First-principles data

Cd₂TeSe (Cm), uniaxial strain ∥ [010]: +3% by bond-order (force field) → average volume per atom 30.9 Å³/atom
SnSiO₄ (Pmmm) by MACE-MPA-0 (machine-learned potential) → average volume per atom 10.4 Å³/atom
HfTi₃Si₃Ge (Pm), uniaxial strain ∥ [001]: +1% by PET-OMAD-S (machine-learned potential) → average volume per atom 15.4 Å³/atom
FePt3 (P4/mmm), at 4.5 GPa by SevenNet-0 (machine-learned potential) → average volume per atom 14.4 Å³/atom [measured: FePt3 (Pm-3m) at ambient pressure: volume 14.42 Å³/atom (diffraction)]
MgCdSeTe (Pmm2) by r²SCAN → average volume per atom 30.9 Å³/atom
Hf₃Se₂S₄ (P1̄) by r²SCAN+D3(BJ) → average volume per atom 23.3 Å³/atom
HfNiSi₂ (P4/mmm) by GGA-PBEsol → average volume per atom 14.0 Å³/atom
Sc₂I₃Br₃ (R3) by SevenNet-0+D3(BJ) (machine-learned potential) → average volume per atom 34.4 Å³/atom
CaCu₂P₂ (I4/mmm) by PET-OMat-S (machine-learned potential) → average volume per atom 15.7 Å³/atom
FeNi₂ (Cmcm) by GGA-PBE → average volume per atom 11.2 Å³/atom
TiMoAlC (P3̄m1), at 6 GPa by r²SCAN → average volume per atom 13.0 Å³/atom
LaH₂F (P6/mmm), uniaxial strain ∥ [112̄0]: +2% by PET-OMAD-S (machine-learned potential) → average volume per atom 17.3 Å³/atom
bismuth trichloride (Pm3̄m), (001) biaxial strain, ε = +2% by GGA-PBEsol → average volume per atom 40.2 Å³/atom [measured: unstrained BiCl3 (Pna21): volume 27.58 Å³/atom (diffraction)]
PbCdTe₂ (P6̄m2), at 3 GPa by DFT-LDA → average volume per atom 34.6 Å³/atom
PdNiSi2 (Pmc21), -3% biaxial strain in the (100) plane by GGA-PBE → average volume per atom 13.3 Å³/atom
CdZnS2 (P-4m2) by Stillinger-Weber (force field) → average volume per atom 22.2 Å³/atom
magnesium silicon arsenide (Pna2₁) by DFT-LDA → average volume per atom 23.0 Å³/atom
monoclinic cobalt diantimonide by MACE-MPA-0 (machine-learned potential) → average volume per atom 20.5 Å³/atom
Ag₂ZnO₂ (P2₁/c), (100) biaxial strain, ε = +1% by PET-OMat-S (machine-learned potential) → average volume per atom 15.1 Å³/atom
layered perovskite LiLaTiO₄, (001) biaxial strain, ε = -1.5% by GGA-PBE → average volume per atom 12.4 Å³/atom [measured: unstrained LiLaTiO4 (P4/nmm): volume 12.28 Å³/atom (diffraction)]
Ba₂CaTi₃O₉ (Amm2) by MACE-MPA-0 (machine-learned potential) → average volume per atom 12.9 Å³/atom
Zr₃Sn (Fm3̄m), uniaxial strain ∥ [111]: +3% by GGA-PBEsol → average volume per atom 21.6 Å³/atom [measured: unstrained Zr3Sn (Pm-3n): volume 22.31 Å³/atom (diffraction)]
MgCdAs2O7 (C2) by GGA-PBEsol → average volume per atom 12.9 Å³/atom
Mg₅ZnO₆ (P31m), (101̄0) biaxial strain, ε = +3% by GGA-PBEsol → average volume per atom 12.2 Å³/atom